DFT results

Q: What does DFT-PBE give for NbCr2RuCN (No. 6)?
A: The lattice constant a is 6.117 Å, the lattice constant b is 3.083 Å, the lattice constant c is 7.107 Å, the density is 8.029 g/cm³, the mean distance to the nearest neighbour is 1.969 Å and the β of the conventional cell is 90.78 °.

Task: estimate the DFT-PBEsol result for GaAlO3 (No. 8) (-1% isotropic strain within the (001) plane) (remark: doubtful).
Answer: hole mass (harmonic mean over directions) 3.229 m_e

Q: What does LAK give for yavapaiite-type BaMoP2O8?
A: The net moment is 0.17 μB per atom.

Q: What does rev-vdW-DF2 give for h-BN (-1% isotropic strain within the (0001) plane)?
A: The volume is 8.7 Å³ per atom.
When unstrained BN (P63/mmc) is measured, the volume is 9.04 Å³/atom (diffraction).

Task: estimate the rSCAN result for La2In (P63/mmc) (+3% biaxial strain in the (0001) plane).
Answer: density of states within about 0.2 eV of the Fermi level 1.428 states/eV per atom

Task: estimate the hybrid DFT (HSE06) result for In5P3As2 (No. 119).
Answer: computed smallest direct gap 0.741 eV
In the lab, In5P3As2 (alloy, F-43m) shows a band gap of 0.93 eV (film, 4 K, photoluminescence).

Task: estimate the GFN1-xTB (tight binding) result for SiSn (No. 119).
Answer: volume 18.9 Å³ per atom

Q: What does PET-OMat-S (machine-learned potential) give for ZrPtGe2 (No. 26)?
A: The volume is 18.3 Å³ per atom.

Task: estimate the DFT-PBEsol result for InScO3 (No. 155) (remark: doubtful).
Answer: hole mass (harmonic mean over directions) 1.371 m_e

Q: What does PET-OMat-S (machine-learned potential) give for Mn3CoNi4 (No. 65) (+1.6% isotropic strain within the (001) plane)?
A: The volume is 12.0 Å³ per atom.

Task: estimate the PBE+D3(BJ) result for TiCl4 (P2/c).
Answer: lowest optical phonon at the zone centre (negative if imaginary) 46.26 cm⁻¹, mean electronic relative permittivity 3.982 and long-wavelength refractive index (mean over directions) 1.995

Q: What does MACE-MPA-0 (machine-learned potential) give for a 2D slab of RuNiCl6 (biaxially strained in plane by +1%)?
A: The lowest optical phonon at the zone centre (negative if imaginary) is 91.98 cm⁻¹.